DFT results

PbSb2O6-type calcium metaantimonate (space group P$\bar{3}$1m, trigonal) was studied in DFT-HSE06, where its calculated band gap equals 4.8 eV. In experiments on it, the band gap is 3.6 eV (layered structure).
potassium calcium manganese chloride (K2CaMnCl6) (space group R-3) was studied in r2SCAN+U, where its calculated band gap equals 4.7 eV.
Tl$_2$TeBr$_6$ (space group P4/mnc, tetragonal) was studied in DFT-HSE06, where its calculated band gap equals 2.6 eV. In experiments on it, the optical gap is 2.06 eV (optical).
AuIrF$_7$ (space group C2/c, monoclinic) was studied in DFT-PBE, where its calculated band gap equals 0.0 eV.
Within DFT-r2SCAN, Ag$_2$MgO$_3$ (space group I$\bar{4}$m2, tetragonal) is found to have a calculated band gap of 0.0 eV.
Ba$_4$Co$_6$O$_{13}$ (space group I$\bar{4}$3m, cubic) was studied in r2SCAN+U, where its calculated band gap equals 1.7 eV.
lead bismuth oxybromide (space group Cmcm, orthorhombic) was studied in DFT-HSE06, where its calculated band gap equals 2.9 eV. Experiment gives PbBiO2Br (I4/mmm) a band gap of 2.47 eV.
Within DFT-HSE06, CsRb$_2$BiF$_6$ (space group R3, rhombohedral) is found to have a calculated band gap of 6.2 eV.
Ga$_7$Te$_8$I$_5$ (space group Pm, monoclinic) was studied in DFT-HSE06, where its calculated band gap equals 1.0 eV.
TlBr$_2$ (space group I$\bar{4}$2m, tetragonal) was studied in DFT-HSE06, where its calculated band gap equals 2.5 eV.
Bi$_3$O$_3$(OH)S (space group C2/m, monoclinic) was studied in r2SCAN+rVV10, where its calculated band gap equals 1.4 eV.
Within DFT-HSE06, CsK2Ag3Sb2 (space group R-3m) is found to have a calculated band gap of 1.6 eV.
Within DD-r2SCANH with spin-orbit coupling, BaCd(CO$_3$)$_2$ (space group R$\bar{3}$c, rhombohedral) is found to have a calculated band gap of 7.7 eV.
Within DFT-HSE06, Cs4IBr3 (space group Pm-3m) is found to have a calculated band gap of 5.2 eV.
NaYBe$_2$F$_8$ (space group I$\bar{4}$m2, tetragonal) was studied in DFT-HSE06, where its calculated band gap equals 10.4 eV.
LaPt (space group Fm$\bar{3}$m, cubic) was studied in DFT-PBE, where its calculated band gap equals 0.0 eV. Experiment gives LaPt (Cmcm) a band gap of 0 eV (a metal, no gap).
strontium lead cerium oxide (Sr4PbCeO8) (space group P2/m) was studied in DD-r2SCANH with spin-orbit coupling, where its calculated band gap equals 3.9 eV.
Within DFT-PBE, rutile chromium dioxide is found to have a calculated band gap of 0.0 eV.
K$_2$BiO$_2$Cl (space group P2/c, monoclinic) was studied in HSE06+D3, where its calculated band gap equals 3.0 eV.
NaCuSe (space group F$\bar{4}$3m, cubic) was studied in DFT-r2SCAN, where its calculated band gap equals 0.5 eV.
Within DFT-HSE06, Lu(OH)Br$_2$ (space group P$\bar{1}$, triclinic) is found to have a calculated band gap of 5.9 eV.
sodium hexafluorophosphate (space group P2$_1$/c, monoclinic) was studied in DFT-r2SCAN, where its calculated band gap equals 8.6 eV.
Within DFT-r2SCAN, Mg$_2$Mn$_4$As$_3$ (space group P4/nmm, tetragonal) is found to have a calculated band gap of 0.0 eV.
cubic spinel zinc gallate was studied in an optimally tuned hybrid with spin-orbit coupling, where its calculated band gap equals 5.3 eV.
KAs2Te (space group Pnma) was studied in DFT-HSE06, where its calculated band gap equals 1.3 eV.
Within DFT-PBE, LiCa2MnH6 (space group Fm-3m) is found to have a calculated band gap of 1.2 eV.
Within DFT-r2SCAN, LiFeP (space group P4/nmm) is found to have a calculated band gap of 0.0 eV.
HoAgSe2 (space group P-421m) (permittivity: PBEsol) was studied in an optimally tuned hybrid with PBEsol's permittivity (remark: 4f levels left out), where its calculated band gap equals 2.1 eV.
Mn$_2$PtTe$_3$I$_2$ (space group P$\bar{3}$m1, trigonal) was studied in r2SCAN+rVV10, where its calculated band gap equals 0.0 eV.
ZnCo$_2$S$_4$ (space group Pnma, orthorhombic) was studied in DFT-HSE06, where its calculated band gap equals 0.7 eV.
antifluorite rubidium monoxide was studied in DFT-HSE06, where its calculated band gap equals 2.7 eV.
Within DFT-r2SCAN, LuCuIn (space group P-62m) is found to have a calculated band gap of 0.0 eV.